Computed values

r²SCAN+D4 run on beta-GeBr4 finished: V/N = 34.9 Å3/atom; vs lab value: volume = 34.68 Å³/atom (93 K, diffraction)
HSE06 hybrid DFT run on ZnNa2SiO4 [I-4] finished: theoretical band gap = 5.05 eV
r2SCAN meta-GGA run on RuTaP [Pnma] finished: density ρ = 12.42 g/cm^3, energy relative to competing phases = -58 meV atom⁻¹, atomisation energy per atom = 6.72 eV per atom, DOS(EF) = 0.20 per eV per atom
r²SCAN+U run on CrLaBaO4 [I4mm] finished: site magnetic moment (max.) = 2.37 μB, μ_0M_s = 0.00 T, ferromagnetic stabilization energy relative to the lowest competing magnetic order = -69 meV per magnetic atom
HSE06 hybrid DFT run on LiGeBO3 [P2_1] finished: V/N = 13.7 Å3/atom
r²SCAN+rVV10 run on Ag6Te [P4/mmm] finished: net magnetic moment μ = 0.00 Bohr magnetons per atom
r²SCAN+U run on Fe3Mg3O8 [Imm2] finished: net magnetic moment μ = 0.29 Bohr magnetons per atom
DFT (PBE) run on MgAu6Ga2 [P-62m] finished: V/N = 17.6 Å3/atom
r²SCAN+rVV10 run on Cs4MoO6 [C2] finished: density ρ = 4.31 g/cm^3, energy relative to competing phases = 60 meV atom⁻¹, atomisation energy per atom = 4.25 eV per atom
r2SCAN meta-GGA run on YPd2B2 [C2/c] finished: net magnetic moment μ = 0.00 Bohr magnetons per atom
r²SCAN+U run on Fe2GeO5 [P-1] finished: site magnetic moment (max.) = 3.90 μB, μ_0M_s = 0.00 T, ferromagnetic stabilization energy relative to the lowest competing magnetic order = -103 meV per magnetic atom
r2SCAN meta-GGA run on Cu5LaGe3 [Cmcm] finished: heat of formation = -0.29 eV per atom